Formula	Space group	System	Functional	Remark	Result	measured
ordered GeS0.2Te0.8	Cm, no. 8	-	DFT-PBE	-	hole effective mass (harmonic mean over directions) 0.053 m0	-
Sc2AlN3	C2/m, no. 12	-	DFT-PBE	-	hole effective mass (harmonic mean over directions) 0.431 m0	-
MgZnGa4O8	F-43m	-	PW91	-	hole effective mass (harmonic mean over directions) 2.238 m0; alloy formation enthalpy from the Fd-3m parent compounds MgGa2O4 and ZnGa2O4 -1.546 meV/atom	-
3R-tungsten disulfide	-	-	rev-vdW-DF2	-	hole effective mass (harmonic mean over directions) 0.682 m0	WS2 (single layer, P63/mmc): hole mass 0.4 m_e (monolayer, film, 110 K, ARPES)
Cs2PbSnIBr5	Pmmm, no. 47	-	revPBE+D3(BJ)	-	hole effective mass (harmonic mean over directions) 0.093 m0	-
ordered Si0.5Ge1.5N2O	P1, no. 1	-	DFT-PBEsol	doubtful	hole effective mass (harmonic mean over directions) 2.507 m0	-
InAlS2O	C2	-	DFT-PBEsol	doubtful: the gap is so narrow that the bands may be inverted	hole effective mass (harmonic mean over directions) 0.353 m0	-
2H-WSSe	-	2D sheet, 2 layers	PBE+D3(BJ)	-	hole effective mass (harmonic mean over directions) 1.063 m0	-
In2NCl	Pmn21, no. 31	-	PBE+D3(BJ)	-	hole effective mass (harmonic mean over directions) 0.621 m0	-
ordered In0.5Ga0.5S	R3m, no. 160	2D sheet, 2 layers	r2SCAN+rVV10	-	hole effective mass (harmonic mean over directions) 3.457 m0	-
luzonite-type In0.25Ga0.75As	-	-	r2SCAN+D3(BJ)-ATM	-	hole effective mass (harmonic mean over directions) 0.100 m0	-
InGa2PAs2	I-4m2, no. 119	-	DFT-PBEsol	-	hole effective mass (harmonic mean over directions) 0.070 m0; Voigt–Reuss–Hill shear modulus 37.85 GPa; polycrystalline Young's modulus (Hill) 95.82 GPa; c11 126.3 GPa; c12 26.70 GPa	-
GeSb2Se4	R3m, no. 160	-	LAK	-	hole effective mass (harmonic mean over directions) 0.616 m0	-
LaYZr2O7	Imma, no. 74	-	DFT-r2SCAN	doubtful	hole effective mass (harmonic mean over directions) 0.888 m0	-
ordered CsHgSbSe0.5S2.5	Cm, no. 8	-	DFT (LDA)	-	hole effective mass (harmonic mean over directions) 0.607 m0	-
ordered Ga0.2Al0.8As0.2Sb0.8	P1, no. 1	-	DFT-PBE	doubtful: it relaxed to a cell whose proportions differ from the given one's by over 8%	hole effective mass (harmonic mean over directions) 0.279 m0; Voigt–Reuss–Hill shear modulus 30.68 GPa; polycrystalline Young's modulus (Hill) 76.78 GPa; ν_VRH 0.251; Vickers hardness (empirical model) 4.633 GPa	-
ordered Sb2Se1.5Te1.5	C2/m, no. 12	2D sheet, 1 layer	PBE+D3	-	hole effective mass (harmonic mean over directions) 0.778 m0	-
MoSTe	R3m, no. 160	-	DFT (LDA)	-	hole effective mass (harmonic mean over directions) 0.853 m0	-
PbSi2N4	R3m, no. 160	-	GFN1-xTB (tight binding)	doubtful	hole effective mass (harmonic mean over directions) 2.914 m0	-
SnSi2Ge3	Imm2, no. 44	-	GLLB-SC	-	hole effective mass (harmonic mean over directions) 0.113 m0	-
BN (boron nitride)	Fmm2, no. 42	2D sheet, 1 layer	DFT (LDA)	-	hole effective mass (harmonic mean over directions) 0.627 m0	-
InS (indium monosulfide)	C2/m, no. 12	2D sheet, 5 layers	PBE+D3(BJ)	-	hole effective mass (harmonic mean over directions) 0.801 m0	-
ordered GeS0.5Se0.5	Pm, no. 6	2D sheet, 2 layers	DFT (LDA)	-	hole effective mass (harmonic mean over directions) 0.315 m0	-
YInSi2O7	C2, no. 5	-	SCAN	-	hole effective mass (harmonic mean over directions) 2.455 m0	-
Mg3ZnCd2Te6	P31m	-	DFT-PBEsol	-	hole effective mass (harmonic mean over directions) 0.284 m0; Voigt–Reuss–Hill shear modulus 13.18 GPa; polycrystalline Young's modulus (Hill) 35.62 GPa; maximum phonon frequency at Γ (simulation cell) 253.6 1/cm; alloy formation enthalpy from the P3m1 parent compounds MgZnTe2 and MgCdTe2 -3.432 meV/atom; ν_VRH 0.351	-
BaSrHfSnO6	I-4, no. 82	-	DFT (LDA)	doubtful	hole effective mass (harmonic mean over directions) 1.440 m0	-
ordered Ge0.5Si0.5O2	C2, no. 5	-	DFT-r2SCAN	doubtful	hole effective mass (harmonic mean over directions) 5.064 m0	-
Si2SeS3	Cm	-	PBE+D3(BJ)	-	hole effective mass (harmonic mean over directions) 1.563 m0; maximum phonon frequency at Γ (simulation cell) 592.9 1/cm; alloy formation enthalpy from the C2/c parent compounds SiSe2 and SiS2 3.694 meV/atom	-
ordered Mg2Sn0.5Si0.5O4	F-43m, no. 216	-	DFT-PBEsol	doubtful: two programs disagree under PBEsol	hole effective mass (harmonic mean over directions) 3.746 m0	-
Lu2VAsS8	I-4m2	-	DFT-r2SCAN	-	hole effective mass (harmonic mean over directions) 1.211 m0	-
Mg3Zn3Te2Se4	Cm, no. 8	-	AM05	-	hole effective mass (harmonic mean over directions) 0.358 m0; alloy formation enthalpy from the P3m1 parent compounds MgZnTe2 and MgZnSe2 6.514 meV/atom	-
ordered Li3SbSe1.5S1.5	P1, no. 1	-	DFT-PBEsol	-	hole effective mass (harmonic mean over directions) 1.121 m0; alloy formation enthalpy from the R-3 parent compounds Li3SbS3 and Li3SbSe3 4.425 meV/atom	-